Benchmark for SbOF (Pnma)

### Volume
| source | value | notes |
|---|---|---|
| DFT-PBE | 18.87 Å³/atom | calculated |
| DFT-r2SCAN | 19.15 Å³/atom | calculated |
| r2SCAN+rVV10 | 14.39 Å³/atom | calculated |
| lab | 16.62 Å³/atom | diffraction |